r²SCAN predicts that Cd3Se2Te (#44) has a theoretical widest DOS gap near the Fermi level E_F of 0.913 eV and a theoretical HOMO-LUMO gap of 0.913 eV.
MS-B86bl predicts that a lead substitutional on germanium (site 2 of 2) in BeZnGe2N4 (#82) (1 in 10) has a theoretical widest DOS gap near the Fermi level E_F of 1.968 eV and a theoretical HOMO-LUMO gap of 1.968 eV.
DD-r²SCANH gives a zirconium substitutional on indium (site 2 of 2) in InTeH (#1) (1 in 8) (remark: doubtful) a theoretical widest DOS gap near the Fermi level E_F of 1.094 eV.
r²SCAN+rVV10 predicts that an iron substitutional on titanium (site 2 of 2) in La4Ti3O12 (lanthanum titanium oxide) (#148) (1 in 6) has a theoretical widest DOS gap near the Fermi level E_F of 0.981 eV and a theoretical HOMO-LUMO gap of 0.000 eV. Experimentally, undoped La4Ti3O12 (R-3) has a band gap of 3.9 eV (powder, diffuse reflectance).